crystal, space group, system, functional, remark, result, measured
C54 TiSi2, Fddd, +2.4% uniaxial strain along [100], r²SCAN, without LO-TO splitting, maximum zone-center phonon frequency (no LO-TO splitting) 433 1/cm, -
YZr₂NbO₈, "I4̄, no. 82", -, SevenNet-0+D3(BJ) (machine-learned potential), -, heat of formation -3.26 eV per atom, -
HgGaAlS₃Se, "P1, no. 1", "-3% biaxial strain in the (010) plane, other dimensions held", HSE, -, computed minimum vertical band gap 2.642 eV, -
BaMgSiSn₂, "I4̄m2, no. 119", -, r²SCAN, without LO-TO splitting, maximum zone-center phonon frequency (no LO-TO splitting) 234 1/cm, -
InGa₂BP₄, "R3m, no. 160", -, GGA-PBEsol, -, cell volume per atom 19.1 Å³ per atom, -
Cd2AsAt, I-42d, -, SCAN, -, cell volume per atom 34.5 Å³ per atom, -
CoAlGe, "P4/nmm, no. 129", +1% biaxial strain in the (110) plane, HSE, -, cell volume per atom 14.4 Å³ per atom, -
SrLaBiS, R3m, -, GGA-PBEsol, -, cell volume per atom 31.1 Å³ per atom, -
MgVO₂, "C2/m, no. 12", +2% uniaxial strain along [100], HSE06+BSE, -, binding energy of the first direct exciton 2.836 eV, -
CdAl2O4, P-42m, on the lattice of CdGa2O4, HSEsol, -, computed E_gap 3.62 eV, -
K2AlGaTe4, I-42m, -, r²SCAN, -, hole effective mass mh* harmonically averaged over directions 0.617 mₑ, -
Na3Ba2CaP2Bi, Amm2, -, r²SCAN, without LO-TO splitting, maximum zone-center phonon frequency (no LO-TO splitting) 220 1/cm, -
6H-zinc sulphide, "P6₃mc, no. 186", -, LAK, doubtful: it includes the strain energy of another functional's geometry, heat of formation -1.11 eV per atom, "ZnS (zinc blende, F-43m): formation enthalpy = -49.2 kcal/mol (298 K)"
W, Pm-3n, -2.4% biaxial strain in the (110) plane, HSE, -, density of states N(E) averaged over approximately EF ± 0.2 eV 0.259 states/eV per atom; strain energy 32.60 meV atom⁻¹; half-trace of the in-plane stress tensor (compression negative) -14.01 GPa, -
BaPb₃F₈, "Pm3̄m, no. 221", -, TASK, -, average electron effective mass 1.25 mₑ, -
Ti₂ZnSn, "I4̄m2, no. 119", -, r²SCAN, -, intrinsic resistivity at 300 K 55.1 μΩ·cm, -
MgCdSnS₃, "P3m1, no. 156", -0.5% biaxial strain in the (11-20) plane, GGA-PBEsol, -, cell volume per atom 20.3 Å³ per atom, -
InGaN₂, "P4̄m2, no. 115", at 20 GPa, B3PW91, -, computed E_gap 2.18 eV, "In0.5Ga0.5N (alloy, wurtzite, P63mc): band gap = 1.75 eV (film, 295 K, optical absorption)"
Cs₄TlBr₅, "I4, no. 79", -0.5% biaxial strain in the (001) plane, GGA-PBEsol, without LO-TO splitting, maximum zone-center phonon frequency (no LO-TO splitting) 89 1/cm, -
Zn₂Cd₃SSe₄, "Imm2, no. 44", -, PET-OMAD-S+D3(BJ) (machine-learned potential), -, cell volume per atom 24.2 Å³ per atom, -
La2Ni2AsP, Amm2, -, r²SCAN, -, lattice parameter a 8.260 Å; cell length b 4.085 Å; cell length c 7.064 Å; density ρ 6.983 g/cc; mean nearest-neighbour distance 2.603 Å; mean interatomic distance between phosphorus and its 3 nearest neighbouring atoms 2.356 Å, -
Mg₂CaBN₃, "P6₃/mmc, no. 194", -1% biaxial strain in the (0001) plane, optB88-vdW, -, cell volume per atom 14.4 Å³ per atom, -
Nb₂AlC, "R3̄m, no. 166", +1.5% biaxial strain in the (0001) plane, HSE, -, cell volume per atom 14.9 Å³ per atom, -
BiSbTe₅, "Cm, no. 8", -, HSE06+D3(BJ), -, computed minimum vertical band gap 0.736 eV, -
Al₅AsSb₄, "R3m, no. 160", +2% uniaxial strain along [1-100], PET-OMat-S (machine-learned potential), -, lowest optical-branch frequency at the BZ center (negative for an imaginary mode) 37.73 1/cm, -
ScLa2Zn3, P4/mmm, -, r²SCAN, -, density ρ 6.128 g/cc; mean nearest-neighbour distance 3.051 Å; lattice parameter a 3.518 Å; cell length c 11.36 Å; average nearest-neighbor distance at the 8-coordinate Sc site 2.870 Å, -
magnesium nitride, "R3̄c, no. 167", -0.5% uniaxial strain along [0001], GGA-PBEsol, -, "strain energy 0.180 meV atom⁻¹; σ (uniaxial, tension positive) -0.874 GPa", -
WPtGe, "P4/nmm, no. 129", -, GGA-PBEsol, -, density of states N(E) averaged over approximately EF ± 0.2 eV 0.646 states/eV per atom; G_Hill 57.31 GPa; Young's modulus (Voigt–Reuss–Hill average) 154.0 GPa; stiffness matrix element C11 321.5 GPa; stiffness matrix element C12 110.4 GPa; stiffness matrix element C13 109.0 GPa, -
lithium stannate, "Cmmm, no. 65", -, SevenNet-0+D3(BJ) (machine-learned potential), without LO-TO splitting, maximum zone-center phonon frequency (no LO-TO splitting) 616 1/cm, -
Mg3Cd3S4Se2, P4mm, -, BEEF-vdW, -, cell volume per atom 20.7 Å³ per atom, -
RuNi, "P4/nmm, no. 129", -, r²SCAN, -, lattice parameter a 2.614 Å; cell length c 7.073 Å; density ρ 10.98 g/cc; mean nearest-neighbour distance 2.519 Å, -
YScIn2N4, P2/m, -1.2% biaxial strain in the (001) plane, PET-OMat-S+D3(BJ) (machine-learned potential), -, cell volume per atom 12.5 Å³ per atom, -